formula, symmetry, case, functional, result, lab value
LiLa(CN2)2, P21/m, -, r2SCAN, static dielectric constant 10.4, -
Ba2SrTeO6, "C2/m, No. 12", -, HSE06, calculated band gap 5.27 eV, -
Cr5F12 (chromium fluoride), "C2/m, No. 12", -, r2SCAN+U, largest atomic moment 3.04 μB; magnetisation 0.47 T; lead of parallel spins over the best other order -43 meV per magnetic atom, -
KAgP2 (potassium silver phosphide), "C2/m, No. 12", -, "the learned potential PET-MAD, at its own relaxed structure and not DFT's", "volume, as a learned potential alone relaxes it 25.73 Å³ per atom; formation energy, as a learned potential alone relaxes it -0.221 eV per atom; energy above rivals, as a learned potential alone relaxes it 178 meV per atom", -
PbPdF6 (lead palladium fluoride), "R-3, No. 148", anion: F, r2SCAN, energy of hydrolysis to HF -0.45 eV per H₂O, -
RbCoO2 (rubidium cobalt oxide), "I-42d, No. 122", -, r2SCAN+U, density 4.56 g/cm³; energy above competing phases -21 meV/atom, "RbCoO2 (orthorhombic, Pbca): density 4.46 g/cm³ (powder, directly measured, not X-ray density)"
K2ReI2Cl4, "I4/mmm, No. 139", -, r2SCAN+rVV10, density 3.99 g/cm³; cohesive energy 3.32 eV/atom, -
K2Ru3BeP4 (potassium ruthenium beryllium phosphide), "C222, No. 21", -, r2SCAN+rVV10, formation energy -0.57 eV/atom, -
FeAlO(PO4), C2/m, -, r2SCAN, shear modulus 51 GPa; Young's modulus 129 GPa, -
KIrS2 (potassium iridium sulfide), "R-3m, No. 166", -, r2SCAN+rVV10, net magnetic moment 0.00 μB/atom, -
YRh3In2 intermetallic, "P-3m1, No. 164", -, r2SCAN, volume 17.5 Å³/atom, -
TbRh3Ge4, C2/m, -, "the learned potential PET-OMat, at its own relaxed structure and not DFT's", "volume in a learned potential, at its own relaxed structure 17.62 Å³ per atom; formation energy in a learned potential, at its own relaxed structures -0.582 eV per atom; energy above rivals in a learned potential, at its own relaxed structures 114 meV per atom", -
BaSrSn4As4 (barium strontium tin arsenide), "P-3m1, No. 164", -, HSE06, formation energy -0.55 eV/atom, -
Cu2SnS3 (copper tin sulfide), "Imm2, No. 44", -, HSE06 with spin-orbit coupling, excess of the least direct gap over the band gap by HSE06 with spin-orbit coupling 0.00 eV; narrowing of HSE06's band gap by spin-orbit coupling 0.00 eV, -
TlYSe2 (thallium yttrium selenide), "R-3m, No. 166", -, HSEsol, calculated band gap 1.61 eV, -
LaRu3B2 (lanthanum ruthenium boride), "P6/mmm, No. 191", -, PBE, volume 13.7 Å³/atom, volume 13.63 Å³/atom (diffraction)
BaSrAgSb, F-43m, -, r2SCAN+rVV10, formation energy -0.82 eV/atom, -
Sr3Ga2As4 (strontium gallium arsenide), "C2/c, No. 15", -, r2SCAN, bulk modulus 48 GPa, -
tetragonal CaTiO3, "I4/mcm, No. 140", -, r2SCANh, formation energy -3.46 eV/atom, "CaTiO3 (Pnma): formation enthalpy -1660.6 kJ/mol, or -3.4422 eV/atom (298 K)"
Pd8Se, Cmmm, -, PBE, volume 16.1 Å³/atom, -
KLi2NbO4 (potassium lithium niobium oxide), "Ama2, No. 40", -, "PBEsol, fully quasi-harmonic", mean linear thermal expansion at 300 K in the full quasi-harmonic approximation by PBEsol 29.4 10⁻⁶/K, -
Si3I6Cl2, C2, -, rev-vdW-DF2, formation energy -0.36 eV/atom, -
BaSiF6, "R-3m, No. 166", -, HSE06, calculated least direct gap 10.30 eV, -
NbSiP, "P4/nmm, No. 129", -, PBE, bulk modulus 168 GPa, -
NbSe2I2, "P-1, No. 2", -, PBE, volume 35.6 Å³/atom, -
CuZr6N3 (copper zirconium nitride), "R-3m, No. 166", no spin, rev-vdW-DF2, formation energy -1.18 eV/atom, -
LiTaIrIn intermetallic, "F-43m, No. 216", -, r2SCAN, volume 15.8 Å³/atom, -
BaMn(CO3)2, "R-3c, No. 167", -, r2SCAN, bulk modulus 74 GPa, -
Cs2HBr, "R-3m, No. 166", -, r2SCAN+rVV10, density 3.70 g/cm³; energy above competing phases 40 meV/atom; cohesive energy 2.48 eV/atom, -
Sr3SiH2, Pnma, -, r2SCAN, net magnetic moment 0.00 μB/atom, -
Na2UTcO6, P21/c, -, r2SCAN, largest atomic moment 1.60 μB; magnetisation 0.00 T; lead of parallel spins over the best other order -31 meV per magnetic atom, -
NaNi2AlO6 (sodium nickel aluminum oxide), "C2/m, No. 12", -, HSE06, calculated band gap 2.71 eV, -